First-principles data

corundum-type vanadium(III) oxide [R-3c] by r2SCANh → effective isotropic shear modulus μ 101 GPa, polycrystalline Young's modulus E 264 GPa, effective isotropic Poisson ratio 0.306, stiffness matrix element C11 353 GPa, stiffness matrix element C12 152 GPa, stiffness matrix element C13 170 GPa; vs experiment: shear modulus 81.2 GPa (α-Al2O3 type (trigonal), single crystal, 298 K, Hill average, ultrasonic pulse), Poisson's ratio 0.294 (α-Al2O3 type (trigonal), single crystal, 298 K, Hill average, ultrasonic pulse), C11 216 GPa (trigonal, single crystal, 293 K, ultrasonic), C12 71.5 GPa (high-temperature metallic phase, 298 K), C13 148 GPa (trigonal, single crystal, 293 K, ultrasonic)
xenotime thulium orthophosphate by vdW-DF-cx → effective isotropic shear modulus μ 72.1 GPa, polycrystalline Young's modulus E 188 GPa, effective isotropic Poisson ratio 0.304, stiffness matrix element C11 304 GPa, stiffness matrix element C12 33.4 GPa, stiffness matrix element C13 102 GPa; vs experiment: Young's modulus 162 GPa (polycrystal, 98% dense), Poisson's ratio 0.303 (polycrystal, 98% dense)
cadmium orthosilicate [Fddd] by SCAN → effective isotropic shear modulus μ 46.0 GPa, polycrystalline Young's modulus E 124 GPa, effective isotropic Poisson ratio 0.342, stiffness matrix element C11 199 GPa, stiffness matrix element C12 70.2 GPa, stiffness matrix element C13 140 GPa
Bi12TiO20 [I23] by BEEF-vdW → effective isotropic shear modulus μ 26.4 GPa, polycrystalline Young's modulus E 67.0 GPa, effective isotropic Poisson ratio 0.269, stiffness matrix element C11 102 GPa, stiffness matrix element C12 21.5 GPa, stiffness matrix element C13 21.5 GPa; vs experiment: C11 125 GPa (295 K), C12 26 GPa (295 K, piezoelectric resonance)
zirconium silicon sulfide [P4/nmm] by OFR2 → effective isotropic shear modulus μ 97.9 GPa, polycrystalline Young's modulus E 238 GPa, effective isotropic Poisson ratio 0.214, stiffness matrix element C11 270 GPa, stiffness matrix element C12 77.4 GPa, stiffness matrix element C13 82.5 GPa
Cr2O3 [R-3c] by vdW-DF3-opt2 → effective isotropic shear modulus μ 98.7 GPa, polycrystalline Young's modulus E 257 GPa, effective isotropic Poisson ratio 0.302, stiffness matrix element C11 310 GPa, stiffness matrix element C12 136 GPa, stiffness matrix element C13 182 GPa; vs experiment: shear modulus 130 GPa (α-alumina structure, polycrystal, 300 K), Young's modulus 314 GPa (experimental value quoted through Pina et al.), Poisson's ratio 0.266 (isotropic average of measured elastic constants), C11 374 GPa (single crystal), C12 148 GPa (single crystal), C13 175 GPa (single crystal)
perovskite KZnF3 [Pm-3m] by vdW-DF2 → effective isotropic shear modulus μ 32.3 GPa, polycrystalline Young's modulus E 83.9 GPa, effective isotropic Poisson ratio 0.300, stiffness matrix element C11 115 GPa, stiffness matrix element C12 47.2 GPa, stiffness matrix element C13 47.2 GPa; vs experiment: shear modulus 39.2 GPa (Voigt average of measured elastic constants), Poisson's ratio 0.289 (cubic perovskite, 295 K, Hill average of measured single-crystal elastic constants, ultrasonic pulse), C11 134.5 GPa, C12 52.7 GPa
strontianite (SrCO3) [Pnma] by BLYP → effective isotropic shear modulus μ 27.5 GPa, polycrystalline Young's modulus E 70.5 GPa, effective isotropic Poisson ratio 0.281, stiffness matrix element C11 70.7 GPa, stiffness matrix element C12 27.0 GPa, stiffness matrix element C13 34.1 GPa; vs experiment: shear modulus 31 GPa (Brillouin scattering)
α-Sn [Fd-3m] by PBE+D3 → effective isotropic shear modulus μ 21.5 GPa, polycrystalline Young's modulus E 54.4 GPa, effective isotropic Poisson ratio 0.269, stiffness matrix element C11 58.9 GPa, stiffness matrix element C12 29.4 GPa, stiffness matrix element C13 29.4 GPa; vs experiment: C11 69 GPa (semiconducting form), C12 29.3 GPa (gray tin); Sn (I41/amd): shear modulus 18 GPa (cast), Poisson's ratio 0.36; Sn (tetragonal (white tin), I41/amd): Young's modulus 53 GPa
L12 Cu3Au [Pm-3m] by optB88-vdW → effective isotropic shear modulus μ 41.8 GPa, polycrystalline Young's modulus E 114 GPa, effective isotropic Poisson ratio 0.365, stiffness matrix element C11 174 GPa, stiffness matrix element C12 124 GPa, stiffness matrix element C13 124 GPa; vs experiment: C11 190.7 GPa (single crystal), C12 138.3 GPa (fcc, single crystal, ordered); Cu3Au (fcc, Fm-3m): Young's modulus 114.74 GPa (polycrystal)
beryl (Be3Al2Si6O18) by B3LYP → effective isotropic shear modulus μ 79.0 GPa, polycrystalline Young's modulus E 207 GPa, effective isotropic Poisson ratio 0.309, stiffness matrix element C11 308 GPa, stiffness matrix element C12 128 GPa, stiffness matrix element C13 118 GPa; vs experiment: shear modulus 79.2 GPa (beryl, 298 K, isotropic average), Poisson's ratio 0.309 (beryl, single crystal, 298 K, sample of density 2.698 g/cm3, Hill average from single-crystal elastic constants, ultrasonic pulse), C11 280 GPa (beryl, single crystal, 298 K), C12 128.9 GPa (hexagonal, single crystal, 298 K), C13 118.5 GPa (hexagonal, single crystal, 298 K)
akimotoite (MgSiO3) [R-3] by vdW-DF3-opt2 → effective isotropic shear modulus μ 125 GPa, polycrystalline Young's modulus E 310 GPa, effective isotropic Poisson ratio 0.240, stiffness matrix element C11 433 GPa, stiffness matrix element C12 143 GPa, stiffness matrix element C13 77.4 GPa; vs experiment: shear modulus 132 GPa (ilmenite structure, 298 K, isotropic average), Poisson's ratio 0.24 (akimotoite), C11 457 GPa (single crystal, Brillouin spectroscopy at room conditions), C12 168 GPa (ilmenite, single crystal), C13 78 GPa (single crystal, Brillouin spectroscopy at room conditions); MgSiO3 (phase not stated): Young's modulus 90 GPa (ceramic)
cubic perovskite thallium manganese chloride [Pm-3m] by B3LYP → effective isotropic shear modulus μ 15.3 GPa, polycrystalline Young's modulus E 39.6 GPa, effective isotropic Poisson ratio 0.297, stiffness matrix element C11 52.7 GPa, stiffness matrix element C12 22.4 GPa, stiffness matrix element C13 22.4 GPa
rhombohedral antimony(III) telluride by DFT-PBE → effective isotropic shear modulus μ 12.2 GPa, polycrystalline Young's modulus E 29.3 GPa, effective isotropic Poisson ratio 0.200, stiffness matrix element C11 61.6 GPa, stiffness matrix element C12 14.8 GPa, stiffness matrix element C13 8.3 GPa; vs experiment: shear modulus 18 GPa (polycrystal, 300 K, resonant ultrasound), Young's modulus 45 GPa (polycrystal, 300 K, resonant ultrasound)
cyanospinel mercuric potassium cyanide by revTPSS → effective isotropic shear modulus μ 3.48 GPa, polycrystalline Young's modulus E 9.62 GPa, effective isotropic Poisson ratio 0.384, stiffness matrix element C11 19.5 GPa, stiffness matrix element C12 11.0 GPa, stiffness matrix element C13 11.0 GPa
barium sulfate [Pnma] by vdW-DF-cx → effective isotropic shear modulus μ 20.2 GPa, polycrystalline Young's modulus E 54.2 GPa, effective isotropic Poisson ratio 0.344, stiffness matrix element C11 96.7 GPa, stiffness matrix element C12 51.5 GPa, stiffness matrix element C13 34.6 GPa; vs experiment: shear modulus 23.2 GPa (barite, single crystal, 298 K, isotropic aggregate value), Young's modulus 57.8 GPa (barite, polycrystal, natural massive barite), Poisson's ratio 0.33 (barite, isotropic polycrystalline average)
chalcopyrite copper gallium telluride by HSEsol → effective isotropic shear modulus μ 28.8 GPa, polycrystalline Young's modulus E 74.1 GPa, effective isotropic Poisson ratio 0.287, stiffness matrix element C11 82.9 GPa, stiffness matrix element C12 45.0 GPa, stiffness matrix element C13 45.7 GPa; vs experiment: Young's modulus 60.4 GPa (chalcopyrite, ultrasound)
Ni3P [I-4] by HSEsol → effective isotropic shear modulus μ 80.5 GPa, polycrystalline Young's modulus E 216 GPa, effective isotropic Poisson ratio 0.339, stiffness matrix element C11 314 GPa, stiffness matrix element C12 189 GPa, stiffness matrix element C13 167 GPa
CeCoIn5 [P4/mmm] by revTPSS → effective isotropic shear modulus μ 49.0 GPa, polycrystalline Young's modulus E 122 GPa, effective isotropic Poisson ratio 0.246, stiffness matrix element C11 146 GPa, stiffness matrix element C12 43.0 GPa, stiffness matrix element C13 48.8 GPa
vuorelainenite (MnV2O4) by DFT-PBE → effective isotropic shear modulus μ 32.5 GPa, polycrystalline Young's modulus E 91.7 GPa, effective isotropic Poisson ratio 0.410, stiffness matrix element C11 200 GPa, stiffness matrix element C12 154 GPa, stiffness matrix element C13 154 GPa
yttrium orthoaluminate [Pnma] by BEEF-vdW → effective isotropic shear modulus μ 114 GPa, polycrystalline Young's modulus E 285 GPa, effective isotropic Poisson ratio 0.248, stiffness matrix element C11 294 GPa, stiffness matrix element C12 130 GPa, stiffness matrix element C13 110 GPa
Ta2AlC MAX phase [P63/mmc] by SCAN → effective isotropic shear modulus μ 128 GPa, polycrystalline Young's modulus E 319 GPa, effective isotropic Poisson ratio 0.246, stiffness matrix element C11 361 GPa, stiffness matrix element C12 136 GPa, stiffness matrix element C13 138 GPa; vs experiment: shear modulus 121 GPa (211 MAX phase), Young's modulus 292 GPa (211 MAX phase), Poisson's ratio 0.2 (211 MAX phase)
BiMn2O5 [Pbam] by BEEF-vdW → effective isotropic shear modulus μ 65.1 GPa, polycrystalline Young's modulus E 166 GPa, effective isotropic Poisson ratio 0.276, stiffness matrix element C11 140 GPa, stiffness matrix element C12 92.5 GPa, stiffness matrix element C13 68.5 GPa
rock salt rubidium chloride by DFT (LDA) → effective isotropic shear modulus μ 9.77 GPa, polycrystalline Young's modulus E 25.5 GPa, effective isotropic Poisson ratio 0.306, stiffness matrix element C11 53.6 GPa, stiffness matrix element C12 6.0 GPa, stiffness matrix element C13 6.0 GPa; vs experiment: shear modulus 7.8 GPa, Young's modulus 19.73 GPa (NaCl structure, polycrystal, 298 K, Voigt-Reuss-Hill average of single-crystal constants, from single-crystal elastic constants), Poisson's ratio 0.297 (isotropic average of measured elastic constants), C11 36.34 GPa (NaCl structure, single crystal, 298 K, adiabatic, ultrasonic), C12 6.3 GPa (rocksalt)
CaF2 [Fm-3m] by PBE0 → effective isotropic shear modulus μ 42.1 GPa, polycrystalline Young's modulus E 108 GPa, effective isotropic Poisson ratio 0.285, stiffness matrix element C11 165 GPa, stiffness matrix element C12 43.2 GPa, stiffness matrix element C13 43.2 GPa; vs experiment: shear modulus 43.1 GPa (273.1 K, Hill average of single-crystal constants), Young's modulus 101 GPa (single crystal, one of two crystal directions), Poisson's ratio 0.28 (fluorite), C11 164.4 GPa (cubic, single crystal, 298 K), C12 44.8 GPa (fluorite, single crystal, 298 K)
chalcopyrite CuAlS2 [I-42d] by B3LYP → effective isotropic shear modulus μ 37.2 GPa, polycrystalline Young's modulus E 95.2 GPa, effective isotropic Poisson ratio 0.280, stiffness matrix element C11 101 GPa, stiffness matrix element C12 53.2 GPa, stiffness matrix element C13 58.0 GPa
C15 TaV2 [Fd-3m] by rVV10 → effective isotropic shear modulus μ 37.2 GPa, polycrystalline Young's modulus E 105 GPa, effective isotropic Poisson ratio 0.412, stiffness matrix element C11 260 GPa, stiffness matrix element C12 168 GPa, stiffness matrix element C13 168 GPa; vs experiment: shear modulus 47.8 GPa (10 K, resonant ultrasound spectroscopy), Poisson's ratio 0.375 (300 K, resonant ultrasound spectroscopy); TaV2 (alloy, Im-3m): Young's modulus 143.8 GPa (295 K, resonant ultrasound spectroscopy)
bcc molybdenum by B3LYP → effective isotropic shear modulus μ 118 GPa, polycrystalline Young's modulus E 309 GPa, effective isotropic Poisson ratio 0.306, stiffness matrix element C11 481 GPa, stiffness matrix element C12 157 GPa, stiffness matrix element C13 157 GPa; vs experiment: shear modulus 122 GPa (bcc), Young's modulus 320 GPa (bcc), Poisson's ratio 0.31 (polycrystal, 295 K), C11 450.02 GPa (bcc), C12 172 GPa (bcc, single crystal, 300 K, adiabatic)
huntite-type yttrium aluminum borate by DFT (r2SCAN) → effective isotropic shear modulus μ 92.6 GPa, polycrystalline Young's modulus E 242 GPa, effective isotropic Poisson ratio 0.305, stiffness matrix element C11 420 GPa, stiffness matrix element C12 211 GPa, stiffness matrix element C13 99.3 GPa; vs experiment: C11 404.7 GPa (295 K, ultrasonic pulse-echo), C12 211.4 GPa (295 K, ultrasonic pulse-echo), C13 97.5 GPa (295 K, ultrasonic pulse-echo)
C2 Ca1 K2 O6 [R-3m] by rev-vdW-DF2 → effective isotropic shear modulus μ 23.0 GPa, polycrystalline Young's modulus E 60.2 GPa, effective isotropic Poisson ratio 0.307, stiffness matrix element C11 127 GPa, stiffness matrix element C12 41.1 GPa, stiffness matrix element C13 31.4 GPa
lutetia [Ia-3] by optB86b-vdW → effective isotropic shear modulus μ 70.0 GPa, polycrystalline Young's modulus E 183 GPa, effective isotropic Poisson ratio 0.306, stiffness matrix element C11 236 GPa, stiffness matrix element C12 118 GPa, stiffness matrix element C13 118 GPa; vs experiment: shear modulus 69.31 GPa (Mn2O3 type, polycrystal, 293 K, 96% dense, resonance), Young's modulus 180 GPa (cubic), Poisson's ratio 0.287 (polycrystal, 95.7% dense, 293 K, sonic resonance)
wolframite-type indium tantalate by optB88-vdW → effective isotropic shear modulus μ 70.0 GPa, polycrystalline Young's modulus E 185 GPa, effective isotropic Poisson ratio 0.323, stiffness matrix element C11 247 GPa, stiffness matrix element C12 145 GPa, stiffness matrix element C13 143 GPa